DFT results

GGA-PBE gives a (100) slab of CuMnAs in P4/nmm, No. 129 (8.9 Å thick) (remark: not the ground state) an E_vac − EF of 4.32 eV.
PBE+D3(BJ) predicts that a (111) slab of ceria (CeO2) in Fm-3m, No. 225 (6.3 Å thick) has a VBM depth below vacuum of 6.25 eV. In the lab, CeO2 (Fm-3m) shows an ionisation energy of 7.55 eV (film, (111) face, photoelectron spectroscopy).